First-principles data

crystal	symmetry	functional	result	experiment
Tl2MgSiS4	I-42m	r2SCAN shifted to the HSE06 gap	calculated blueshift of the absorption onset from the bandgap 0.80 eV; direct optical absorption onset E_onset at 10 μm⁻¹ 2.63 eV; direct absorption coefficient at 589 nm 0.46 per μm; photovoltaic efficiency limit of a 0.5 μm film from direct optical transitions 11.9 %	-
CaBiO2At	I4mm	r2SCAN	calculated band gap 1.6 eV	-
Sc2IrPd intermetallic	Fm-3m	r2SCAN	G 48.7 GPa; modulus of elasticity 132 GPa; transverse contraction ratio 0.35; ρ_calc 9.41 g/cc; bulk modulus B 149 GPa; universal elastic anisotropy index 0.40	-
cesium potassium zinc hydride (CsK2ZnH5)	I4/mcm	r2SCAN	E_f -0.3 eV/atom	-
Cs3Bi2F9	P321	r2SCAN	V/N 25 Å³ per atom	-
Ta2W intermetallic	I4/mmm	r2SCAN	C11 350 GPa; C12 176 GPa; C13 179 GPa; C33 339 GPa; C44 52.7 GPa; C66 47.3 GPa	-
bismuthinite (bismuth(III) sulfide)	-	r2SCAN+rVV10	bulk modulus K 36 GPa	bulk modulus 36.6 GPa (pressure-volume equation of state)
barium tantalum oxide (Ba2TaO4)	I4/mmm	r2SCAN	G 56.9 GPa; modulus of elasticity 148 GPa; transverse contraction ratio 0.30; ρ_calc 7.70 g/cc; bulk modulus B 124 GPa; universal elastic anisotropy index 0.58	-
palladium chromium telluride (Pd2CrTe6)	C2/m	r2SCAN+rVV10	product of resistivity and electron mean free path along the least favourable axis 50.6 ×10⁻¹⁶ Ω m²; current spin polarization 11 %	-
ScZrPdIn intermetallic	P4mm	r2SCAN	electric field gradient V_zz at In -10.3 ×10²¹ V/m²; asymmetry parameter of the electric field gradient at In 0.00; In NQCC (absolute value) 193 MHz; frequency of the uppermost In NQR line 32.1 MHz	-
Ba2AmOsO6	Fm-3m	r2SCAN	C_abs/V of a small sphere in water (400–700 nm) 4.6 μm²/μm³; C_abs/V of a small sphere in water (700–1350 nm) 9.1 μm²/μm³	-
calcium lanthanum silicide (CaLaSi3)	Cmcm	r2SCAN	n(La 5d) per atom summed over filled states 2.3; E_F-referenced center of mass of the occupied La 5d partial DOS -2.54 eV; n(La 4f) per atom summed over filled states 0.2; E_F-referenced center of mass of the occupied La 4f partial DOS -1.36 eV; n(Si 3p) per atom summed over filled states 3.0; E_F-referenced center of mass of the occupied Si 3p partial DOS -3.57 eV	-
Y4HfPd15 intermetallic	P4/mmm	r2SCAN	PDOS(E_F) of yttrium 4d orbitals per eV per atom of Y 0.34; PDOS(E_F) of hafnium 5d orbitals per eV per atom of Hf 0.38; PDOS(E_F) of palladium 4d orbitals per eV per atom of Pd 0.096	-
HfZrRhPd intermetallic	F-43m	r2SCAN	mean Bader charge on hafnium atoms 1.57 e; mean Bader charge on zirconium atoms 1.58 e; mean Bader charge on rhodium atoms -1.74 e; mean Bader charge on palladium atoms -1.42 e	-
TeSe2	R-3m	r2SCAN+rVV10	calculated direct band gap 0.67 eV; calculated E_g^SOC 0.14 eV	-
ZnSO4·H2O	C2/c	r2SCAN shifted to the HSE06 gap	n(589 nm) at 48° from c 1.61; refractive index along the b axis at 589 nm 1.62; 589 nm refractive index along an indicatrix axis inclined at 21° to a 1.67	refractive index 1.57 (gunningite, at 589 nm, least principal value)